CsCrTe2 [C2/m] / PBEsol / shear modulus (VRH average): 20.99 GPa / Young's modulus (Voigt–Reuss–Hill average): 52.82 GPa / largest atomic spin magnetic moment: 3.081 μB / VRH Poisson's ratio: 0.258 / longitudinal acoustic velocity (polycrystalline average): 3.311 km s⁻¹ / isotropic aggregate V_S: 1.890 km s⁻¹
tetragonal MgYGe [No. 139] / LDA / DOS within ~0.4 eV of E_F: 0.358 states/eV per atom
hexagonal Nb2CN [No. 194] / r2SCAN / DOS within ~0.4 eV of E_F: 0.375 states/eV per atom
orthorhombic La2PdAs [No. 63], neutral V_As defect, 32-site supercell, all Δμ = 0 relative to the elemental phases / SOGGA (remark: doubtful: it includes the strain energy of another functional's geometry) / formation energy: 3.6 eV
triclinic MgV4O10 [No. 2], neutral Vac_V defect (6-fold site), 30-site supercell, all Δμ = 0 relative to the elemental phases / r²SCAN+D3(BJ)-ATM (remark: doubtful: it includes the strain energy of another functional's geometry) / formation energy: 8.6 eV
monoclinic FeF2 [No. 12], (100) surface plane, thickness t = 7.7 Å / HSE06 (remark: not the ground state; doubtful) / conduction band minimum below the vacuum level: 4.3 eV
cubic W [No. 223] / PET-OMAD-S (machine-learned potential) / mean atomic volume: 16 Å³/atom [measured: volume 16.42 Å³/atom (diffraction)]
Cs2CoS2F [P-3m1] / HSE06 / theoretical electronic band gap: 2.2 eV
cubic Ti6In2N [No. 225], (111) surface plane, thickness t = 4.8 Å / r²SCAN+SOC / theoretical electronic band gap: 0.0 eV
B3 BeS, C_Be defect, site fraction 1/27 / r2SCAN / unit-cell edge length a: 4.876 Å / average bond length at the dopant site (4 nearest neighbors): 2.151 Å / atomic volume change ΔΩ/Ω_0: 0.163 %
trigonal MgPbSnSe3 [No. 156], (11-20) surface plane, thickness t = 8.3 Å / mTASK / conduction band minimum below the vacuum level: 2.2 eV
monoclinic Mo2Ru3Ni [No. 8] / r2SCAN / unit-cell edge length a: 4.714 Å / b lattice parameter: 2.720 Å / cell parameter along the c axis: 12.89 Å / mass per unit volume: 11.13 g/cm^3 / average nearest-neighbor distance: 2.631 Å / average distance between Ni and its 12 nearest neighbours: 2.655 Å
Tl2MnSnTe4 [I-42m], (100) surface, 12.6 Å film / HISS (remark: not the ground state; doubtful: it includes the strain energy of another functional's geometry) / specific surface energy: 0.2 J m⁻²
Ta4V2C3 [P3m1] / r²SCAN+rVV10 / DOS within ~0.4 eV of E_F: 0.361 states/eV per atom
trigonal Ti3CrAl2C2 [No. 156], Zr_Ti defect (site 3 of 3), site fraction 1/12 / SCAN+rVV10 / DOS within ~0.4 eV of E_F: 0.465 states/eV per atom
triclinic In3Ga5Se4S4 [No. 1] / HSE06+D3(BJ) / theoretical largest energy gap near the Fermi level: 1.778 eV / theoretical energy of the lowest unoccupied state relative to the highest occupied state: 1.778 eV